According to DFT (r2SCAN), LiSbO2 [P4/nmm] has a volume per atom of 13.2 Å^3/atom. At the MACE-MPA-0 (machine-learned potential) level, TiAgAl3 [P3m1] shows a volume per atom of 18.2 Å^3/atom. According to hybrid DFT (HSE06), BaMoO4 [P21/m] has a volume per atom of 17.7 Å^3/atom. Experimentally, BaMoO4 (I41/a) has a volume of 16.67 Å³/atom (298 K, diffraction). At the DFT (r2SCAN) level, In2AlTe4 [I-42m] (remark: doubtful: it relaxed to a cell whose proportions differ from the given one's by over 8%) shows a volume per atom of 36.8 Å^3/atom. At the DFT (r2SCAN) level, W4Pt4AgAu3 [I4mm] shows a volume per atom of 16.2 Å^3/atom. According to DFT (r2SCAN), Heusler TaRu2Al [Fm-3m] has a volume per atom of 14.5 Å^3/atom. At the r²SCAN+D3(BJ) level, HfZr2S3Se3 [R3] shows a volume per atom of 24.0 Å^3/atom. At the DFT (PBEsol) level, Pd2Se3 [R-3c] shows a volume per atom of 19.8 Å^3/atom. At the EAM (force field) level, L12 Pd3Ag shows a volume per atom of 15.2 Å^3/atom. At the DFT (r2SCAN) level, Ru3Al2Ge [P2/m] shows a volume per atom of 13.3 Å^3/atom. At the PET-OMat-S (machine-learned potential) level, NbCoGe [Pnma] shows a volume per atom of 14.3 Å^3/atom. According to DFT (PBEsol), Lu4SnGe3O14 [R-3m] has a volume per atom of 11.2 Å^3/atom. At the SevenNet-l3i5 (machine-learned potential) level, YSc3AlN5 [Imm2] shows a volume per atom of 11.7 Å^3/atom. At the EAM (force field) level, Pt8Pd [I4/mmm] shows a volume per atom of 15.0 Å^3/atom. At the PET-OMAD-S (machine-learned potential) level, ZrPdSb [Pnma] shows a volume per atom of 19.2 Å^3/atom. Measurements on ZrPdSb (Pnma) find a volume of 19.17 Å³/atom (diffraction). At the DFT (r2SCAN) level, NbCrGaC [P63mc] shows a volume per atom of 12.7 Å^3/atom. At the SevenNet-l3i5 (machine-learned potential) level, HfZrIrNi [F-43m] shows a volume per atom of 17.2 Å^3/atom. According to MEAM (force field), MnFe2Ni3 [Amm2] has a volume per atom of 11.6 Å^3/atom. At the DFT (PBEsol) level, Ti5NbAl6 [Immm] shows a volume per atom of 15.9 Å^3/atom. At the DFT (PBEsol) level, Au3In3Sn2 [Pmm2] shows a volume per atom of 22.3 Å^3/atom. According to DFT (PBEsol), BaMg3Ga2 [C2/m] has a volume per atom of 24.9 Å^3/atom. According to PET-MAD-S 1.6 (machine-learned potential), ZrTi2Ir2RhIn3 [Amm2] has a volume per atom of 17.5 Å^3/atom. According to DFT (r2SCAN), CoSiGe [F-43m] has a volume per atom of 13.5 Å^3/atom. At the DFT (PBEsol) level, ZnYInGeN4 [C2] shows a volume per atom of 13.9 Å^3/atom. At the PET-OMAD-S (machine-learned potential) level, Ag9Cu [P4/m] shows a volume per atom of 16.1 Å^3/atom. At the DFT (PBEsol) level, alpha-quartz SiO2 [P3221] shows a volume per atom of 12.9 Å^3/atom. As measured, it has a volume of 12.56 Å³/atom (298 K, diffraction). At the DFT (PBEsol) level, SrCa4Ag2 [P21/m] shows a volume per atom of 32.8 Å^3/atom. According to DFT (r2SCAN), HfPtGe [P-62m] has a volume per atom of 16.9 Å^3/atom. According to DFT (PBEsol), LaCuIn [P-62m] has a volume per atom of 22.6 Å^3/atom. According to optPBE-vdW, BaSn2O3 [Imma] has a volume per atom of 22.3 Å^3/atom. At the DFT (PBEsol) level, Rh4Ni3Ag [P-4m2] shows a volume per atom of 12.8 Å^3/atom. According to hybrid DFT (HSE06), NbW2Mo [Immm] has a volume per atom of 16.1 Å^3/atom.